Simulation summary

[HSE06] TaMoC2 (P-6), on the lattice of TaNbC2: theoretical E_g = 0.00 eV
[HSE06] tetragonal yttrium vanadium selenide (YVSe₄) (I4₁/a, no. 88): lowest ω_opt(Γ) (< 0 if imaginary) = 42.90 1/cm
[PBEsol+DMFT] cubic nickel silver telluride (NiAgTe) (F4̄3m, no. 216), with the lattice vectors of NiCuTe: largest long-lived d-shell local moment in the paramagnetic state = 0.073 Bohr magnetons, largest instantaneous d-electron local moment = 0.911 Bohr magnetons, quasiparticle mass renormalization = 1.234
[r2SCAN] orthorhombic aluminum telluride (Al₂Te₃) (Imm2, no. 44): Debye temperature from elastic constants = 200.7 K
[mBJ] hexagonal Ca₃SeC₃ (P6̄m2, no. 187), -2.25% axial strain along [0001] at fixed cross-section: theoretical E_g = 2.01 eV
[r2SCAN] orthorhombic sodium indium iodide (NaIn₂I₃) (Immm, no. 71), (010) in-plane biaxial strain of -4.5%: unit-cell edge length a = 4.510 Å, b-axis lattice constant = 6.943 Å, c-axis lattice parameter = 14.09 Å, ρ = 4.767 g/cm3, mean nearest-neighbour (NN) spacing = 3.188 Å, shortest Na–neighbor distance in the first coordination shell = 3.087 Å
[r2SCAN+D3(BJ)-ATM] monoclinic Al₂Ga₂GeO₈ (C2/m, no. 12) (remark: doubtful: it includes the strain energy of another functional's geometry): ΔH_mix relative to Ga₄GeO₈ (C2/m) and Al₄GeO₈ (C2/m) = 11.54 meV/atom
[PBEsol] triclinic KScIn₂I₅Cl (P1, no. 1): heat of formation = -1.20 eV atom⁻¹
[PBEsol] triclinic AlPTe₃Se (P1, no. 1): lowest ω_opt(Γ) (< 0 if imaginary) = 38.32 1/cm
[PET-OMat-S (machine-learned potential)] cubic sodium molybdenum thallium fluoride (NaMoTl₂F₆) (Fm3̄m, no. 225), (111) in-plane biaxial strain of +1%: cell volume per atom = 17.3 Å^3/atom [lab value: unstrained NaMoTl2F6 (Fm-3m): volume = 16.17 Å³/atom (diffraction)]
[PET-OMAD-S (machine-learned potential)] TiMoSi (Fmmm): cell volume per atom = 14.5 Å^3/atom
[r2SCAN+rVV10] orthorhombic TiRu₂RhAl₂ intermetallic (Cmmm, no. 65): heat of formation = -0.92 eV atom⁻¹
[LDA (VWN)] rhombohedral indium nitride (In₂N) (R3̄m, no. 166), with the lattice vectors of Sc₂N: electronic density of states near the Fermi level (within about 0.2 eV) = 0.282 states/eV per atom
[MACE-MPA-0 (machine-learned potential)] cubic hafnium ruthenium boride (HfRu₃B) (Pm3̄m, no. 221): bulk elastic modulus = 241 GPa
[AM05] cubic potassium silver zirconium selenide (KAg₃ZrSe₄) (P4̄3m, no. 215), uniaxially strained by -0.8% along [110]: cell volume per atom = 29.4 Å^3/atom
[HSE06] orthorhombic ordered Sr₀.₅Ca₀.₅AgAuSi₂ (C222, no. 21): cell volume per atom = 19.5 Å^3/atom
[PET-OMat-S (machine-learned potential)] TaWNb2C4 (Pmm2): bulk elastic modulus = 299 GPa
[OFR2] Ta2AuAl (P4/mmm): electronic density of states near the Fermi level (within about 0.2 eV) = 0.528 states/eV per atom, Fermi velocity averaged over the Fermi surface = 4.142 10⁵ m/s
[HSE06] tetragonal gold lead bismuth antimonide (Au₂Pb₂BiSb) (P4̄m2, no. 115) (remark: doubtful): electronic density of states near the Fermi level (within about 0.4 eV) = 0.259 states/eV per atom
[HSE06] rhombohedral rubidium sodium mercury arsenide (Rb₂Na₂HgAs₂) (R3̄m, no. 166): theoretical E_g = 1.17 eV
[r2SCAN] rhombohedral cadmium yttrium bismuth oxide (Cd₂YBiO₆) (R3, no. 146): theoretical E_g = 1.62 eV
[PET-OMat-S (machine-learned potential)] orthorhombic lanthanum gold zinc silicide (LaAuZn₂Si) (Imm2, no. 44): cell volume per atom = 19.7 Å^3/atom
[LDA] trigonal cadmium lead tin selenide (CdPbSnSe₃) (P3m1, no. 156), with the lattice vectors of MgPbSnSe₃: electronic density of states near the Fermi level (within about 0.2 eV) = 0.025 states/eV per atom
[PBEsol] W4Nb3 (R3m): bulk elastic modulus = 260 GPa